Volume: theory against experiment

TlF-I
- calculated, the RPA on the volume (on r2SCAN's orbitals): 21.37 Å³/atom
- calculated, r2SCAN meta-GGA: 21.57 Å³/atom
- calculated, optB86b-vdW: 21.4 Å³/atom
- calculated, rev-vdW-DF2: 21.86 Å³/atom
- calculated, r2SCAN+rVV10: 21.42 Å³/atom
- measured: 21.91 Å³/atom (diffraction)

RbGeI3 (Pm-3m)
- calculated, PET-OMat-S (machine-learned potential): 42.69 Å³/atom
- calculated, PET-OMAD-S (machine-learned potential): 39.24 Å³/atom
- calculated, r2SCAN+D3(BJ): 40.79 Å³/atom
- calculated, rVV10+SOC: 41.64 Å³/atom
- calculated, r2SCAN meta-GGA: 41.21 Å³/atom
- calculated, DFT (PBEsol): 39.17 Å³/atom
- calculated, DFT-LDA: 38.21 Å³/atom
- calculated, DFT (PBE): 42.85 Å³/atom
- measured: 43.07 Å³/atom (diffraction)

Mn(N2H4)(SO4) (Pccn)
- calculated, r2SCAN meta-GGA: 9.48 Å³/atom
- measured: 9.55 Å³/atom (293 K, diffraction)

Gd3NbO4S3 (Pna21)
- calculated, r2SCAN meta-GGA: 16.37 Å³/atom
- measured: 16.25 Å³/atom (293 K, diffraction)

Na4SnO4 (P-1)
- calculated, r2SCANh: 14.72 Å³/atom
- calculated, DFT (PBEsol): 14.97 Å³/atom
- calculated, r2SCAN+rVV10: 14.64 Å³/atom
- calculated, PET-MAD-S 1.6+D3(BJ) (machine-learned potential): 14.52 Å³/atom
- calculated, PBE0: 14.97 Å³/atom
- calculated, PET-MAD-S 1.6 (machine-learned potential): 14.82 Å³/atom
- calculated, r2SCAN meta-GGA: 14.84 Å³/atom
- calculated, DFT (PBE): 15.57 Å³/atom
- measured: 15.05 Å³/atom (293 K, diffraction)

B2 GdZn
- calculated, SevenNet-l3i5 (machine-learned potential): 23.68 Å³/atom
- calculated, DFT (PBE): 23.46 Å³/atom
- calculated, r2SCAN meta-GGA: 23.01 Å³/atom
- calculated, DFT (PBEsol): 22.12 Å³/atom
- calculated, SevenNet-0 (machine-learned potential): 23.63 Å³/atom
- calculated, CHGNet 0.3.0 (machine-learned potential): 23.67 Å³/atom
- calculated, PET-OMat-S (machine-learned potential): 23.53 Å³/atom
- calculated, DFT-LDA: 21.3 Å³/atom
- measured: 23.68 Å³/atom (diffraction)

CsGeI3 (R3m)
- calculated, DFT (PBEsol): 40.01 Å³/atom
- calculated, HSE06 hybrid DFT: 44.99 Å³/atom
- calculated, PBE0: 45.19 Å³/atom
- calculated, DFT (PBE): 45.77 Å³/atom
- calculated, r2SCAN meta-GGA: 44.56 Å³/atom
- calculated, vdW-DF-cx: 41.05 Å³/atom
- calculated, DFT-LDA: 38.99 Å³/atom
- calculated, r2SCAN-L: 44.55 Å³/atom
- measured: 42.79 Å³/atom (293 K, diffraction)

Be4B (P4/nmm)
- calculated, HSE06 hybrid DFT: 7.81 Å³/atom
- calculated, PBE0: 7.81 Å³/atom
- calculated, DFT-LDA: 7.52 Å³/atom
- calculated, RPBE: 8.03 Å³/atom
- calculated, r2SCAN meta-GGA: 7.85 Å³/atom
- calculated, DFT (PBEsol): 7.77 Å³/atom
- calculated, B3LYP: 7.82 Å³/atom
- calculated, DFT (PBE): 7.85 Å³/atom
- measured: 8.00 Å³/atom (diffraction)

L12 Ag3In (Pm-3m)
- calculated, r2SCAN meta-GGA: 18.4 Å³/atom
- calculated, DFT-LDA: 17.11 Å³/atom
- calculated, DFT (PBE): 18.93 Å³/atom
- calculated, SevenNet-l3i5 (machine-learned potential): 19.09 Å³/atom
- measured: 17.79 Å³/atom (diffraction)

argyrodite-type Ag7AsS6
- calculated, HSE06 hybrid DFT: 20.74 Å³/atom
- calculated, r2SCAN meta-GGA: 20.73 Å³/atom
- calculated, r2SCANh: 20.78 Å³/atom
- calculated, r2SCAN+D3: 20.14 Å³/atom
- calculated, BEEF-vdW: 22.26 Å³/atom
- calculated, DFT (PBEsol): 19.76 Å³/atom
- calculated, LAK: 22.58 Å³/atom
- calculated, DFT-LDA: 18.99 Å³/atom
- measured: 20.52 Å³/atom (diffraction)

NiC6N2H4Br2 (Pmc21)
- calculated, r2SCAN+rVV10: 13.86 Å³/atom
- measured: 14.22 Å³/atom (298 K, diffraction)

Pb5MnSb2O11 (Cmcm)
- calculated, r2SCAN+U: 15.23 Å³/atom
- measured: 14.98 Å³/atom (diffraction)

U2V2O11 (P21/c)
- calculated, HSE06 hybrid DFT: 16.94 Å³/atom
- calculated, r2SCAN meta-GGA: 16.11 Å³/atom
- measured: 15.70 Å³/atom (diffraction)

C8H18Cl2N6O4Pt (P-1)
- calculated, r2SCAN+rVV10: 9.16 Å³/atom
- measured: 9.93 Å³/atom (293 K, diffraction)

EuRhO3 (Pnma)
- calculated, DFT (PBE): 12.15 Å³/atom
- calculated, r2SCAN meta-GGA: 11.86 Å³/atom
- measured: 11.71 Å³/atom (294 K, diffraction)

Bi2P4O13 (C2/c)
- calculated, r2SCAN+rVV10: 13.64 Å³/atom
- calculated, r2SCAN meta-GGA: 13.94 Å³/atom
- calculated, HSE06 hybrid DFT: 14.17 Å³/atom
- measured: 13.81 Å³/atom (diffraction)